DFT results

Compound & Symmetry & System & Functional & Remark & Result & measured \\
\hline
ordered Sc$_{0.5}$In$_{0.5}$N & R3m & -0.5% biaxial strain in the (0001) plane & r²SCAN & - & computed smallest direct gap 1.685 eV & - \\
NbVO$_5$ & Ama2 & - & HSE06 & - & computed smallest direct gap 3.491 eV & - \\
GaAl$_2$N$_3$ & P4/nmm & -2.4% biaxial strain in the (110) plane & PBEsol & - & computed smallest direct gap 2.335 eV & GaAl2N3 (alloy, P63mc): band gap = 4.87 eV (film, optical transmittance and reflectance) \\
ordered Sn$_{0.5}$Ge$_{0.5}$S$_2$ & I$\bar{4}$ & +1.5% biaxial strain in the (100) plane & sX-LDA & - & computed smallest direct gap 2.763 eV; strain-induced change in total energy 4.682 meV atom⁻¹; average in-plane stress (tensile positive) 0.899 GPa & - \\
CaPtWO$_6$ & P312 & - & MN15-L & - & computed smallest direct gap 2.670 eV & - \\
ZnTe & P3m1 & - & DD-RSH-CAM & - & computed smallest direct gap 2.567 eV & ZnTe (F-43m): band gap = 2.39 eV (2 K) \\
Cu$_2$Ga$_2$STe$_3$ & C2 & +5.4% shear strain between [100] and [010] & r2SCANh & - & computed smallest direct gap 1.320 eV; strain-induced change in total energy 9.723 meV atom⁻¹; shear stress τ 2.320 GPa & - \\
ordered Mg$_{0.6}$Cd$_{0.4}$Se & R$\bar{3}$m & - & HSE06 & - & computed smallest direct gap 2.094 eV & - \\
RbAuS & Cmcm & - & r2SCAN0 & - & computed smallest direct gap 4.087 eV & - \\
BaSiF6 & R-3 & - & r²SCAN & - & computed smallest direct gap 8.784 eV & - \\
In$_3$AlP$_2$As$_2$ & Amm2 & +0.5% uniaxial strain along [001] & r²SCAN & - & computed smallest direct gap 0.980 eV & - \\
ordered AlAs$_{0.2}$Sb$_{0.8}$ & I$\bar{4}$m2 & - & HSE06 & - & computed smallest direct gap 1.586 eV & - \\
GaB$_2$N$_2$P & I$\bar{4}$m2 & at 9 GPa & HSE06 & - & computed smallest direct gap 1.941 eV & - \\
Cs$_2$Li$_2$SSe & P4mm & - & LDA & - & computed smallest direct gap 2.334 eV & - \\
Cs$_5$F$_4$Cl & C2/m & - & HSE06 & - & computed smallest direct gap 6.537 eV & - \\
Bi2O2Se & I4/mmm & at 7.5 GPa & PBEsol & - & computed smallest direct gap 1.564 eV & - \\
RbSc$_2$F$_7$ & Cmmm & - & DD-PBE0 & - & computed smallest direct gap 11.52 eV & - \\
BaMgO$_2$ & Pnma & - & HSE06 & - & computed smallest direct gap 4.881 eV & - \\
CaAu$_2$O$_4$ & I4$_1$/a & - & PBEsol+D3 & - & computed smallest direct gap 1.590 eV & - \\
La1 O8 Sc1 Ta2 & C2 & -3% biaxial strain in the (100) plane, other dimensions held & HSE06 & - & computed smallest direct gap 5.478 eV & - \\
Ga$_3$Al$_2$PSb$_4$ & R3m & - & HISS & doubtful & computed smallest direct gap 0.359 eV & - \\
TaRuAs & F$\bar{4}$3m & - & LDA & - & computed smallest direct gap 1.093 eV & - \\
lithium niobate-type MgTiO$_3$ & - & - & HSE06 & - & computed smallest direct gap 5.319 eV & MgTiO3 (R-3): band gap = 3.7 eV (298 K) \\
ordered Sn$_{0.125}$Si$_{0.875}$ & R3m & - & BEEF-vdW & doubtful: the gap is so narrow that the bands may be crossed or inverted & computed smallest direct gap 0.453 eV & - \\